Calculated properties

We ran M06-SX on AuGaSn in F-43m, #216 and found that its density of states within about 0.2 eV of the Fermi level is 0.293 states/eV per atom and its mean Fermi velocity is 13.02 10⁵ m/s. When Mg2AlNbO6 in Fm-3m, #225 is calculated with r2SCAN, the median energy of the optical transitions is 7.731 eV. We ran PBEsol on Zr6CO2 in P-31m and found that its bulk modulus is 171 GPa. We ran HSE06 on L21 FeCo2Ga (uniaxially strained by +1.5% along [111]) and found that its magnetic moment is 1.57 μB per atom. In experiments on unstrained FeCo2Ga (Fm-3m), the saturation moment per atom is 1.3 μB (low temperature compared to Tc, SQUID magnetometry). We ran r2SCAN on IrAg7 in Fm-3m, #225 (biaxially strained by -1.5% in the (001) plane) and found that its volume is 16.6 Å³ per atom. We ran r2SCAN on AuAg in Pmma and found that its lattice constant a is 4.813 Å, its lattice constant b is 2.851 Å, its lattice constant c is 5.077 Å, its density is 14.53 g/cm³ and its mean distance to the nearest neighbour is 2.851 Å. We ran HSE06+BSE on K2NaPO4 in I-4 (on the lattice of K2NaSbO4) and found that its binding energy of the lowest direct exciton is 1.248 eV and its refractive index at 589 nm with excitons is 1.627. We ran GLLB-SC on Mg2BeZnSe4 in I-42m, #121 and found that its computed band gap is 3.88 eV. We ran r2SCAN on In4AlP4As in Imm2, #44 and found that its lowest optical phonon at the zone centre (negative if imaginary) is 52.98 cm⁻¹. When ScZrN in P-6m2 (+1.5% biaxial strain in the (11-20) plane) is calculated with HSE06, the volume is 16.2 Å³ per atom. When ZnY2F8 in C2/m, #12 is calculated with r2SCAN (remark: without LO-TO splitting), the highest zone-center phonon is 582 cm⁻¹. When Sr4CuAu in P4/mmm, #123 is calculated with LAK, the density of states within about 0.2 eV of the Fermi level is 1.056 states/eV per atom. We ran HSE03 on Rb2NaGaI4 in P2/m, #10 (lattice parameters set to K2NaGaI4 values) and found that its computed smallest direct gap is 3.627 eV. We ran r2SCAN on La2AsTe in R-3m (-0.5% biaxial strain in the (11-20) plane) and found that its density of states within about 0.2 eV of the Fermi level is 0.438 states/eV per atom, its mean Fermi velocity is 5.431 10⁵ m/s, its energy relative to the unstrained cell is 0.590 meV/atom and its mean in-plane stress, positive in tension is -0.598 GPa. We ran r2SCAN on Mn2FeCo in Pmm2, #25 (at a pressure of 4 GPa) (remark: without LO-TO splitting) and found that its highest zone-center phonon is 328 cm⁻¹. When stannic oxide in Pnma, #62 is calculated with PBEsol (remark: without LO-TO splitting), the highest zone-center phonon is 727 cm⁻¹. When SnO2 (rutile, P42/mnm) is measured, the highest zone-centre phonon is 779.2 cm⁻¹ (powder, Raman). We ran TM on V2Ir3Ga in P4/mmm, #123 and found that its formation energy is -0.51 eV per atom. When Ge4RuP4 in P1, #1 (biaxially strained by +1.5% in the (001) plane) is calculated with PET-MAD-S 1.6 (machine-learned potential), the lowest optical phonon at the zone centre (negative if imaginary) is 128.1 cm⁻¹. When Co2Pt2NiAl in P4mm is calculated with PBEsol, the density of states within about 0.2 eV of the Fermi level is 0.971 states/eV per atom, the spin polarisation near the Fermi level is -43.01 %, the shear modulus (Hill average) is 102.7 GPa, the Young's modulus (Hill average) is 267.2 GPa, the elastic constant C11 is 389.1 GPa and the elastic constant C12 is 118.5 GPa. We ran HSE06 on RbYIn2F6 in R3 (remark: doubtful; without LO-TO splitting) and found that its highest zone-center phonon is 452 cm⁻¹. When RbTlCuAuI4 in C2, #5 (uniaxially strained by +0.5% along [100]) is calculated with HSE12s, the computed smallest direct gap is 3.809 eV, the energy relative to the unstrained cell is 0.048 meV/atom and the uniaxial stress, positive in tension is 0.080 GPa. When SrPtZn in P63/mmc, #194 is calculated with HSE12 (remark: without LO-TO splitting), the highest zone-center phonon is 190 cm⁻¹. When CsRb2As in Fm-3m, #225 (lattice parameters set to CsK2As values) is calculated with HSE06, the computed band gap is 1.66 eV. When BaIn2AgZn in I4mm, #107 is calculated with SevenNet-l3i5 (machine-learned potential), the elastic constant C44 is 13.25 GPa, the Poisson's ratio (Hill average) is 0.361, the longitudinal speed of sound in a polycrystal is 2.852 km/s, the transverse speed of sound in a polycrystal is 1.329 km/s and the elastic Debye temperature is 148.7 K.